Ba3SrNb2O9 (space group P-3m1), -1.5% isotropic strain within the (10-10) plane by SCAN0 → calculated smallest direct gap 5.665 eV
YAgS2 (space group P2/m) by HISS → calculated smallest direct gap 3.506 eV
BeScAlSe4 (space group I-4) by LDA → calculated smallest direct gap 2.136 eV
HfSn3O8 (space group P-4m2), -1.5% uniaxial strain along [001], other dimensions held by HSE06 → calculated smallest direct gap 4.388 eV
CdSb2 (space group Pna21) by r²SCAN → calculated smallest direct gap 0.890 eV
Hg3Se2Cl2 (space group I213), in the Hg3Te2Cl2 lattice by HSE06 → calculated smallest direct gap 2.877 eV [experiment: unstrained Hg3Se2Cl2 (I213): band gap = 3.2 eV (diffuse reflectance)]
CuPN2 (space group I-42d), +2.25% [110] uniaxial strain by r²SCAN → calculated smallest direct gap 2.412 eV
XeF2 (space group I4/mmm), at 2 GPa by LDA → calculated smallest direct gap 2.117 eV
In5P2As3 (space group Cm), at 1.5 GPa by HSE06 → calculated smallest direct gap 0.894 eV [experiment: In5P2As3 (alloy, F-43m): band gap = 0.79 eV (film, 77 K, photoluminescence)]
RbHO (space group Cmc21) by SOGGA11-X → calculated smallest direct gap 7.112 eV
YBiO2S (space group P3m1), on the lattice of LaBiO2S by LC-ωPBE → calculated smallest direct gap 8.238 eV
InGa3As2Sb2 (space group Amm2), at 4 GPa by HSE06 → calculated smallest direct gap 0.425 eV
Rb2CaF4 (space group I4/mmm) by PBE0 → calculated smallest direct gap 8.757 eV, G_VRH 18.90 GPa, isotropic Young's modulus in the Voigt–Reuss–Hill (VRH) scheme 48.52 GPa, elastic modulus C11 80.17 GPa, elastic modulus C12 13.31 GPa, elastic modulus C13 19.93 GPa
GaAl3As4 (space group R3m) by OFR2 → calculated smallest direct gap 1.438 eV [experiment: Ga0.25Al0.75As (alloy, F-43m): smallest direct gap = 2.42 eV (300 K, Schottky barrier photoresponse)]
NaCdTeI (space group R3m) by PBEsol0 → calculated smallest direct gap 2.757 eV
CaS3 (space group Aea2), -2.25% isotropic strain within the (001) plane by PBE0 → calculated smallest direct gap 2.642 eV
chalcopyrite CuInS2 by evGW0@r2SCAN → calculated smallest direct gap 0.518 eV [experiment: band gap = 1.5 eV (chalcopyrite, 298 K)]
SnSiO4 (space group Cmmm) by r2SCANh → calculated smallest direct gap 3.936 eV
CsKAg2ZrS4 (space group P2), -1.2% isotropic strain within the (010) plane by LDA → calculated smallest direct gap 2.102 eV
MgCu2SiS4 (space group Pmn21), -3.6% isotropic strain within the (010) plane by HSE06 → calculated smallest direct gap 3.284 eV [experiment: unstrained MgCu2SiS4 (orthorhombic, Pmn21): band gap = 3.2 eV]
γ-Si3N4, +4.5% [111] uniaxial strain, lateral dimensions fixed by GFN1-xTB (tight binding) → calculated smallest direct gap 4.009 eV [experiment: unstrained Si3N4 (c (cubic), Fd-3m): band gap = 4.8 eV]
CdZn4S3Te2 (space group R3m), -1.5% isotropic strain within the (11-20) plane by HISS → calculated smallest direct gap 1.668 eV, strain energy Es 3.866 meV per atom, average in-plane stress (tensile positive) -1.714 GPa
SrCaMgPAs (space group Cmc21), at 1.5 GPa by GGA-PBEsol → calculated smallest direct gap 1.153 eV
Li3TaSe2Te2 (space group Cmm2), +1.5% [010] uniaxial strain, lateral dimensions fixed by GGA-PBEsol → calculated smallest direct gap 2.304 eV
Ag2HgSnSTe3 (space group Cm), at 6 GPa by CAM-B3LYP+SOC → calculated smallest direct gap 2.873 eV
Rb2SrSnTe4 (space group I-42m) by GGA-PBEsol → calculated smallest direct gap 1.042 eV
Na2GeMoN4 (space group I-4), -0.8% uniaxial strain along [001] by r²SCAN → calculated smallest direct gap 2.308 eV
Mg2Hg2SSe3 (space group P3m1) by HSE06 → calculated smallest direct gap 1.027 eV, hole eff. mass (directional harmonic avg.) 0.321 m0
NaCu2PSe4 (space group I-42m) by HSE06 → calculated smallest direct gap 2.200 eV, hole eff. mass (directional harmonic avg.) 0.718 m0
MgCdZnS3 (space group R3m), -2% [11-20] uniaxial strain by HSE12s → calculated smallest direct gap 2.910 eV
K2CaCl4 (space group C2/m) by HSEsol → calculated smallest direct gap 6.333 eV
CsPSSe2 (space group Immm) by MS1 → calculated smallest direct gap 1.986 eV